With DFT (r2SCAN), we obtain for RuSi (Fm-3m) a formation energy per atom of 0.06 eV atom⁻¹. As measured, RuSi (phase not stated) has a formation enthalpy of -67 kJ/mol (298 K). Calculations on CaTiFe4 (F-43m) with MACE-MPA-0 (machine-learned potential) yield a formation energy per atom of 0.09 eV atom⁻¹. With DFT (LDA), we obtain for HfSi3C2Ge2 (P3m1) a formation energy per atom of 0.19 eV atom⁻¹. With PET-OMat-S (machine-learned potential), we obtain for Al3B3N4Sb2 (P3m1) (remark: doubtful: it includes the strain energy of another functional's geometry) a formation energy per atom of 0.05 eV atom⁻¹. Calculations on orthorhombic Mo1 Nb2 O8 W1 (Pmmm) with DFT (r2SCAN) (remark: doubtful: it includes the strain energy of another functional's geometry) yield a formation energy per atom of -2.30 eV atom⁻¹. Calculations on tetragonal B1 Ge1 Ni3 (I4/mcm) with DFT (PBE) yield a formation energy per atom of -0.13 eV atom⁻¹. With DFT (PBEsol), we obtain for tetragonal Cr1 Cu1 O4 Sr2 (P4/mmm) (remark: not the ground state) a formation energy per atom of -2.01 eV atom⁻¹. Calculations on orthorhombic Ag1 Pt2 Zn1 (Pmmm) with PET-MAD-S 1.6 (machine-learned potential) yield a formation energy per atom of -0.30 eV atom⁻¹. Calculations on NaAuClI (Pmm2) with PBE+D3 (remark: doubtful: it includes the strain energy of another functional's geometry) yield a formation energy per atom of -0.79 eV atom⁻¹. Calculations on monoclinic In3 Sb1 Se1 Te5 (Cm) with r²SCAN+D3(BJ) (remark: doubtful: it includes the strain energy of another functional's geometry) yield a formation energy per atom of -0.34 eV atom⁻¹. With DFT (r2SCAN), we obtain for WO3 (Cmcm) (remark: doubtful: it includes the strain energy of another functional's geometry) a formation energy per atom of -2.31 eV atom⁻¹. Measurements on WO3 (P21/c) find a formation enthalpy of -842.9 kJ/mol. Calculations on antiperovskite Ca$_{3}$PbO (Pm$\bar{3}$m) with PBE+D3 yield a formation energy per atom of -1.65 eV atom⁻¹. Calculations on Ba5Cl2Br8 (P4/n) with DFT (r2SCAN) yield a formation energy per atom of -2.73 eV atom⁻¹. With DFT (PBE), we obtain for NaIn (C2/m) a formation energy per atom of -0.09 eV atom⁻¹. With DFT (PBEsol), we obtain for tetragonal Ge4 Sn1 (I$\bar{4}$m2) a formation energy per atom of 0.04 eV atom⁻¹. Calculations on tetragonal Al2 Ta1 Ti1 (P4/mmm) with DFT (PBEsol) yield a formation energy per atom of -0.32 eV atom⁻¹. Calculations on MnBi2Se4 (R-3m) with vdW-DF2 yield a formation energy per atom of -0.45 eV atom⁻¹. Calculations on rhombohedral Al1 In1 O6 Sc2 (R3) with LAK (remark: doubtful: it includes the strain energy of another functional's geometry) yield a formation energy per atom of -3.21 eV atom⁻¹. With PBE+U, we obtain for rhombohedral Cr3 F12 K2 Na1 (R$\bar{3}$m) a formation energy per atom of -3.09 eV atom⁻¹. With DFT (PBEsol), we obtain for rhombohedral S1 Se1 Sn2 (R$\bar{3}$m) a formation energy per atom of -0.46 eV atom⁻¹. Calculations on orthorhombic O5 Ta1 V1 (Pmn2$_{1}$) with DFT (r2SCAN) (remark: doubtful: it includes the strain energy of another functional's geometry) yield a formation energy per atom of -2.77 eV atom⁻¹. With r²SCAN+rVV10, we obtain for triclinic Hf1 S4 Zr1 (P1) (remark: doubtful: it includes the strain energy of another functional's geometry) a formation energy per atom of -1.87 eV atom⁻¹. With MACE-MPA-0+D3(BJ) (machine-learned potential), we obtain for rhombohedral Bi2 Ga1 La1 O6 (R3) a formation energy per atom of -2.09 eV atom⁻¹. With DFT (PBEsol), we obtain for monoclinic I1 Mg1 Sc1 Se2 (P2/m) a formation energy per atom of -1.13 eV atom⁻¹. Calculations on monoclinic Al5 In1 N6 (P2/m) with DFT (PBE) (remark: doubtful: it includes the strain energy of another functional's geometry) yield a formation energy per atom of -0.86 eV atom⁻¹. Calculations on trigonal Mg1 Pb4 Sn1 Te6 (P$\bar{3}$m1) with DFT (PBEsol) (remark: doubtful: it includes the strain energy of another functional's geometry) yield a formation energy per atom of -0.41 eV atom⁻¹. Calculations on orthorhombic Ga2 K1 Sb2 Y1 (Pmm2) with DFT (PBE) yield a formation energy per atom of -0.37 eV atom⁻¹. Calculations on rhombohedral Cu5 Nb1 (R$\bar{3}$c) with DFT (PBE) yield a formation energy per atom of 0.14 eV atom⁻¹. With r²SCAN+rVV10, we obtain for BaGa2Al2 (C2/m) (remark: doubtful: it includes the strain energy of another functional's geometry) a formation energy per atom of -0.38 eV atom⁻¹. With MACE-MPA-0 (machine-learned potential), we obtain for orthorhombic Ge1 Pb2 S1 Se2 (Immm) a formation energy per atom of -0.42 eV atom⁻¹. Calculations on InGa3N4 (R3m) with MACE-MPA-0 (machine-learned potential) yield a formation energy per atom of -0.33 eV atom⁻¹. Calculations on InGa7Se8 (P3m1) with SevenNet-0+D3(BJ) (machine-learned potential) yield a formation energy per atom of -0.56 eV atom⁻¹.